Computed values

GaTe [I4/mcm]
functional: mBJ
theoretical E_g: 0.2 eV
experiment: GaTe (monoclinic layered, C2/m): band gap 1.66 eV (photoluminescence)